Computed values

triclinic Ir2CoKTe8 in P-1, triclinic was studied in hybrid DFT (HSE06), where its calculated smallest direct band-gap energy Eg,dir equals 0.64 eV. trigonal AlGeO3 in P-31m, trigonal was studied in hybrid DFT (HSE06), where its calculated smallest direct band-gap energy Eg,dir equals 5.04 eV. Within hybrid DFT (HSE06), orthorhombic GaBeBO4 in I212121, orthorhombic is found to have a calculated smallest direct band-gap energy Eg,dir of 6.34 eV. Within DFT (r2SCAN), CoFe2TeSe2 in Pmmn is found to have a calculated smallest direct band-gap energy Eg,dir of 0.64 eV. triclinic C10H17 in P-1, triclinic was studied in HSE06+D3, where its calculated smallest direct band-gap energy Eg,dir equals 3.58 eV, its theoretical density equals 1.09 g/cm³ and its E_compound − E_competing phases equals 77 meV atom⁻¹. CsSmSiS4 in P212121 was studied in HSEsol (remark: 4f levels left out), where its calculated smallest direct band-gap energy Eg,dir equals 3.78 eV and its calculated band gap including spin-orbit coupling equals 3.74 eV. Within hybrid DFT (HSE06), tetragonal HgAs4 in P41212, tetragonal is found to have a calculated smallest direct band-gap energy Eg,dir of 0.39 eV. Within HSE06+D3, γ-sulphur in P2/c, monoclinic is found to have a calculated smallest direct band-gap energy Eg,dir of 3.23 eV, a theoretical density of 2.14 g/cm³ and an E_compound − E_competing phases of 3 meV atom⁻¹. In experiments on it, the density is 2.05 g/cm³ (gamma, monoclinic, given as specific gravity). Within hybrid DFT (HSE06), triclinic aluminium titanate in P-1, triclinic is found to have a calculated smallest direct band-gap energy Eg,dir of 5.39 eV, a theoretical density of 4.07 g/cm³ and an E_compound − E_competing phases of 22 meV atom⁻¹. When Al2TiO5 (orthorhombic, Cmcm) is measured, the density is 3.62 g/cm³. Within hybrid DFT (HSE06), K7Ba5Cu7O12 in Cm is found to have a calculated smallest direct band-gap energy Eg,dir of 3.27 eV, a theoretical density of 4.31 g/cm³ and an E_compound − E_competing phases of 17 meV atom⁻¹. orthorhombic V3Cu7Li2Te12 in Cmm2, orthorhombic was studied in r2SCANh, where its calculated smallest direct band-gap energy Eg,dir equals 0.86 eV, its theoretical density equals 5.55 g/cm³ and its E_compound − E_competing phases equals 80 meV atom⁻¹. Within r2SCANh, orthorhombic Ge5Si in Pbam, orthorhombic is found to have a calculated smallest direct band-gap energy Eg,dir of 1.31 eV, a theoretical density of 4.76 g/cm³ and an E_compound − E_competing phases of 40 meV atom⁻¹. Within hybrid DFT (HSE06), monoclinic UInBa2S6 in P21/c, monoclinic is found to have a calculated smallest direct band-gap energy Eg,dir of 2.23 eV. Within hybrid DFT (HSE06), triclinic Ni5Zr3YSb5 in P1, triclinic is found to have a calculated smallest direct band-gap energy Eg,dir of 1.21 eV and a calculated band gap including spin-orbit coupling of 0.68 eV. Within hybrid DFT (HSE06), monoclinic MoPb3O6 in P21/m, monoclinic is found to have a calculated smallest direct band-gap energy Eg,dir of 3.60 eV, a theoretical density of 7.17 g/cm³ and an E_compound − E_competing phases of 12 meV atom⁻¹. Within hybrid DFT (HSE06), tetragonal In2SiSe in I-42d, tetragonal is found to have a calculated smallest direct band-gap energy Eg,dir of 1.00 eV, a theoretical density of 4.83 g/cm³ and an E_compound − E_competing phases of 93 meV atom⁻¹. orthorhombic perovskite strontium hafnium oxide in Pnma, orthorhombic was studied in hybrid DFT (HSE06), where its calculated smallest direct band-gap energy Eg,dir equals 5.86 eV. Measurements on SrHfO3 (Pnma) find a band gap of 6.1 eV (film, spectroscopic ellipsometry). TcI3 in Pmmn was studied in hybrid DFT (HSE06), where its calculated smallest direct band-gap energy Eg,dir equals 1.43 eV. Within hybrid DFT (HSE06), monoclinic tantalum(V) oxybromide in C2/m, monoclinic is found to have a calculated smallest direct band-gap energy Eg,dir of 3.42 eV. Within HSEsol, monoclinic AlGaInKS4 in C2/c, monoclinic is found to have a calculated smallest direct band-gap energy Eg,dir of 2.35 eV, a theoretical density of 3.23 g/cm³ and an E_compound − E_competing phases of 39 meV atom⁻¹. Within hybrid DFT (HSE06), rhombohedral In3TbF6 in R3, rhombohedral (remark: 4f levels left out) is found to have a calculated smallest direct band-gap energy Eg,dir of 3.64 eV. triclinic CaSr3Ba6Ge4N12 in P1, triclinic was studied in hybrid DFT (HSE06), where its calculated smallest direct band-gap energy Eg,dir equals 2.59 eV, its theoretical density equals 5.39 g/cm³ and its E_compound − E_competing phases equals 1 meV atom⁻¹. Within hybrid DFT (HSE06), PbTe in P63/mmc is found to have a calculated smallest direct band-gap energy Eg,dir of 0.80 eV. In experiments on PbTe (rocksalt, Fm-3m), the smallest direct gap is 0.32 eV (300 K, direct). PtS2 in Fd-3m was studied in hybrid DFT (HSE06), where its calculated smallest direct band-gap energy Eg,dir equals 2.22 eV, its theoretical density equals 6.93 g/cm³ and its E_compound − E_competing phases equals 8 meV atom⁻¹. As measured, PtS2 (hexagonal, P-3m1) has a density of 7.66 g/cm³ (powder). monoclinic InAu3O6 in C2/m, monoclinic was studied in hybrid DFT (HSE06), where its calculated smallest direct band-gap energy Eg,dir equals 2.42 eV. Within r2SCANh, rhombohedral Sn2ZnCdGeTe5 in R3m, rhombohedral is found to have a calculated smallest direct band-gap energy Eg,dir of 1.25 eV, a calculated band gap including spin-orbit coupling of 0.99 eV, a theoretical density of 5.93 g/cm³ and an E_compound − E_competing phases of 43 meV atom⁻¹. Within hybrid DFT (HSE06), monoclinic In5Ta5O4CN2F20 in Cm, monoclinic is found to have a calculated smallest direct band-gap energy Eg,dir of 4.11 eV, a calculated band gap including spin-orbit coupling of 4.05 eV and a theoretical density of 4.14 g/cm³. Within hybrid DFT (HSE06), tetragonal Bi2PtSr4 in I-42d, tetragonal is found to have a calculated smallest direct band-gap energy Eg,dir of 1.00 eV. Within hybrid DFT (HSE06), monoclinic Nb3TiTe3I5 in Cm, monoclinic is found to have a calculated smallest direct band-gap energy Eg,dir of 1.12 eV. Within hybrid DFT (HSE06), tetragonal Cd2AsBr in I-42d, tetragonal is found to have a calculated smallest direct band-gap energy Eg,dir of 1.46 eV. Within hybrid DFT (HSE06), rhombohedral BiNaTeSe in R3m, rhombohedral is found to have a calculated smallest direct band-gap energy Eg,dir of 1.92 eV. cubic WIrSrKO6 in F-43m, cubic was studied in DFT (PBEsol), where its calculated smallest direct band-gap energy Eg,dir equals 1.17 eV.